Computed values

Ge2SiN4 in I-42d, uniaxially strained by +2% along [001], zero transverse strain by r2SCAN => median energy of the optical transitions 9.134 eV, uniaxial stress, positive in tension 6.636 GPa
GeCO4 in I-4 by SCAN0 => computed smallest direct gap 8.545 eV
ZrFe4Al8 in I4/mmm, under an applied pressure of 5 GPa by PBEsol => transverse speed of sound in a polycrystal 4.603 km/s, elastic Debye temperature 640.9 K
BaCuCrF6 in C2 by PBEsol+U => net moment 0.33 μB per atom
RbCu2Zn2As3 in P-4m2 by PBEsol => energy of formation -0.15 eV per atom
SnSi2O6 in C222, under an applied pressure of 5 GPa by PBEsol => volume 15.2 Å³ per atom
cesium tetrafluoroarsenate(III) in C2 by PET-MAD-S 1.6 (machine-learned potential) => lowest optical phonon at the zone centre (negative if imaginary) 63.51 cm⁻¹
LaWO4 in C2/c by r2SCAN => lattice constant a 6.994 Å, lattice constant b 11.62 Å, lattice constant c 5.121 Å, density 7.850 g/cm³, mean distance to the nearest neighbour 1.993 Å, β of the conventional cell 128.2 °
Cu8In2Sb in C2/m by SevenNet-0 (machine-learned potential) (remark: doubtful) => volume 15.1 Å³ per atom
Cl in C2/m by rVV10 (remark: doubtful) => hole mass (harmonic mean over directions) 0.951 m_e
Pb2ScTaO6 in P4/mmm by PBEsol (remark: without LO-TO splitting) => top optical phonon 762 cm⁻¹ [experiment: Pb2ScTaO6 (Fm-3m): highest zone-centre phonon 823 cm⁻¹ (single crystal, Raman scattering)]
Mn2Co3Pt4Ni3 in P2/m, +4.5% biaxial strain parallel to (001) by r2SCAN => net moment 1.43 μB per atom
Ca3VN3 in Cmcm by HSE06 => computed band gap 1.95 eV
Au2HgSiSeTe3 in P1 by PBEsol (remark: doubtful: the gap is so narrow that the bands may be inverted) => hole mass (harmonic mean over directions) 0.398 m_e
Mn3CdGe2 in P6/mmm by WC => density of states within about 0.2 eV of the Fermi level 0.679 states/eV per atom, spin polarisation near the Fermi level -37.67 %, largest spin moment on one atom 2.290 μB
cadmium hafnate in R32, R3 chemical order, 12% hetero-pairs by r2SCAN => energy relative to the R-3 order 180.5 meV/atom
Cd2SeTe in P3m1, +3% biaxial strain parallel to (11-20) by HSE06 => computed smallest direct gap 0.734 eV, energy relative to the unstrained cell 11.56 meV/atom, mean in-plane stress, positive in tension 2.047 GPa
AuSi4 in Ccce by PBEsol => volume 15.9 Å³ per atom
VSn2TaTe7Se in Pm by PBEsol+DMFT => largest lasting moment of a d shell in the paramagnet 0.826 μB, largest instantaneous moment of a d shell 2.071 μB, mass enhancement of the quasiparticles 1.301
CaZnSi in P-6m2 by PBEsol => density of states within about 0.2 eV of the Fermi level 0.428 states/eV per atom, mean Fermi velocity 4.921 10⁵ m/s, shear modulus (Hill average) 40.81 GPa, Young's modulus (Hill average) 99.55 GPa, elastic constant C11 151.3 GPa, elastic constant C12 40.23 GPa
WPd7 in I4/mmm, under an applied pressure of 1.5 GPa by TM => density of states within about 0.2 eV of the Fermi level 0.739 states/eV per atom
Rh6PdCu in C2 by r2SCAN => computed band gap 0.00 eV
chalcopyrite copper indium sulfide, uniaxial strain ε = +3% along [100] by PBEsol => volume 20.9 Å³ per atom [experiment: unstrained CuInS2 (I-42d): volume 21.20 Å³/atom (diffraction)]
C16H8Br2N2O2 in P21/c by rVV10 (remark: without LO-TO splitting) => top optical phonon 3313 cm⁻¹ [experiment: highest zone-centre phonon 3283 cm⁻¹ (powder, infrared absorption in KBr)]